DFT results

Experimentally, YTaO4 (P2/c) has a formation enthalpy of -2067 kJ/mol, or -3.571 eV/atom (M' monoclinic, powder, 298 K, oxide melt solution calorimetry with literature oxide enthalpies). When M'-YTaO4 [P2/c] is calculated with GGA-PBE, the ΔHf is -3.3 eV per atom.

When the (110) surface of tetragonal ScHfRu2 [P4/mmm] (9.1 Å film) is calculated with GGA-PBE, the DOS within ~0.2 eV of EF is 0.921 states/eV per atom.

We ran PET-MAD-S 1.6 (machine-learned potential) on the (010) surface of orthorhombic Ta2WMo3 [Amm2] (6.9 Å film) and found that its specific surface energy is 2.9 J/m^2.

Measurements on GeSe (R3m) find c = 10.01 Å (powder XRD). We ran GGA-PBEsol on rhombohedral GeSe and found that its lattice parameter along the a axis is 3.917 Å and its c-axis length is 9.846 Å.

When the (11-20) surface of L11 PtCo (4.1 Å film) is calculated with GGA-PBEsol, the DOS within ~0.2 eV of EF is 1.630 states/eV per atom, the spin polarization near the Fermi level is -69.79 % and the largest local magnetic moment (spin contribution) is 2.050 μ_B.

We ran WC on the (001) surface of rock-salt HfN (8.9 Å film) and found that its DOS within ~0.2 eV of EF is 0.377 states/eV per atom.

In experiments on ZnSnO3 (phase not stated), the band gap is 3.5 eV (1e+20 carriers per cm³). We ran GGA-PBEsol on Cl substituting for O (site 2 of 2) in ZnSnO3 [R32] (1 in 24) and found that its calculated largest spacing between adjacent energy levels near the Fermi level is 0.876 eV and its calculated highest occupied to lowest unoccupied eigenvalue gap is 0.000 eV.

We ran GGA-PBEsol on the (100) surface of Hf2TiN3 [C2/m] (19.9 Å film) and found that its workfunction is 2.6 eV.

We ran SevenNet-0 (machine-learned potential) on the (11-20) surface of rhombohedral Pb4SnS2Se3 [R-3m] (8.6 Å film) and found that its specific surface energy is 0.2 J/m^2.

When a (100) surface slab of W4Mo (about 13 Å thick ({211} on the underlying cubic axes)) is calculated with GGA-PBE, the workfunction is 4.3 eV.

When monoclinic In2Ga3AlP6 [C2] is calculated with HSE06@PBE, the calculated E_gap is 2.1 eV.

When tetragonal BaSrRuSnO6 [I-4] is calculated with r²SCAN, the total magnetic moment per atom is 0.2 Bohr magnetons per atom.

When H16AsP3F4 [Cm] is calculated with r2SCAN+D3(BJ)-ATM (remark: doubtful), the harmonic average of the effective mass of holes over crystal directions is 4.572 m_e.

We ran PET-OMat-S (machine-learned potential) on a neutral Ti vacancy (4-fold site) in Ti2Ni2AlP [R3m] (24-atom cell, from the pure elements) and found that its E_form is 3.0 eV.

We ran LDA on trigonal SnGe [P-3m1] and found that its lattice parameter along the a axis is 3.863 Å and its c-axis length is 7.074 Å.

Experiment gives Ga0.2In0.8P (alloy, F-43m) a band gap of 1.54 eV (single crystal, 300 K, direct, absorption). We ran r²SCAN on monoclinic In4GaP5 [Cm] and found that its calculated largest spacing between adjacent energy levels near the Fermi level is 0.875 eV and its calculated highest occupied to lowest unoccupied eigenvalue gap is 0.875 eV.